Q: What does r2SCAN give for V$_{5}$Mg$_{8}$O$_{16}$ (P1)?
A: The cell volume per atom is 10 Å^3/atom.

Task: estimate the r2SCAN result for RhSrSiN (P4/nmm).
Answer: cell volume per atom 17 Å^3/atom

Task: estimate the r2SCAN result for AgAsSe (Pnma).
Answer: cell volume per atom 26 Å^3/atom

Task: estimate the r2SCAN result for AlCoFe$_{6}$ (P4/mmm).
Answer: cell volume per atom 12 Å^3/atom

Task: estimate the r2SCAN result for Sr5Ga2 (C2/c).
Answer: cell volume per atom 41 Å^3/atom

Task: estimate the r2SCAN result for LiSiB (P6$_{3}$mc).
Answer: cell volume per atom 10 Å^3/atom

Task: estimate the optB86b-vdW result for Sb4As2Se3 (P-3m1).
Answer: cell volume per atom 27 Å^3/atom

Task: estimate the r2SCAN result for Ti2NbPd (P4/mmm).
Answer: cell volume per atom 16 Å^3/atom

Q: What does r2SCAN give for Ta$_{7}$AlN$_{8}$ (Fm$\bar{3}$m)?
A: The cell volume per atom is 10 Å^3/atom.

Q: What does r2SCAN give for Sr2ZnSn3 (P63/mmc)?
A: The cell volume per atom is 30 Å^3/atom.

Task: estimate the r²SCAN+U result for ScVO3 (R-3).
Answer: cell volume per atom 11 Å^3/atom

Task: estimate the r2SCAN result for Ca2AuZn3 (Cm).
Answer: cell volume per atom 21 Å^3/atom

Q: What does r²SCAN+rVV10 give for InBi$_{4}$Te$_{7}$ (P$\bar{3}$m1)?
A: The cell volume per atom is 34 Å^3/atom.

Task: estimate the HSE06 result for VK$_{3}$O$_{4}$ (Fmm2) (NM calculation).
Answer: cell volume per atom 18 Å^3/atom
Measurements on VK3O4 (I-42m) find a volume of 17.82 Å³/atom (diffraction).

Q: What does r2SCAN give for GdLa$_{3}$O (Pm$\bar{3}$m)?
A: The cell volume per atom is 28 Å^3/atom.

Q: What does r²SCAN+U give for V$_{2}$NiTe$_{2}$O$_{10}$ (P$\bar{1}$)?
A: The cell volume per atom is 12 Å^3/atom.
Measurements on it find a volume of 11.92 Å³/atom (293 K, diffraction).

Task: estimate the r2SCAN result for Ni$_{4}$Ti$_{3}$As$_{4}$ (Pm).
Answer: cell volume per atom 14 Å^3/atom

Task: estimate the r2SCAN result for Mn$_{5}$Sr$_{5}$O$_{13}$ (P4/m).
Answer: cell volume per atom 12 Å^3/atom
When it is measured, the volume is 12.29 Å³/atom (293 K, diffraction).

Task: estimate the r2SCAN result for Nb$_{2}$Ba$_{2}$O$_{7}$ (Cmcm).
Answer: cell volume per atom 15 Å^3/atom

Task: estimate the r2SCAN result for Ti2Cu (I4/mmm).
Answer: cell volume per atom 15 Å^3/atom

Q: What does r2SCAN give for V3C (C2221)?
A: The cell volume per atom is 12 Å^3/atom.

Q: What does r2SCAN give for Ag2SiS3 (P21/c)?
A: The cell volume per atom is 21 Å^3/atom.

Task: estimate the optB86b-vdW result for Mg2Ga2Te5 (P-3m1).
Answer: cell volume per atom 30 Å^3/atom

Task: estimate the r2SCAN result for Na2Ti2O5 (C2/m).
Answer: cell volume per atom 13 Å^3/atom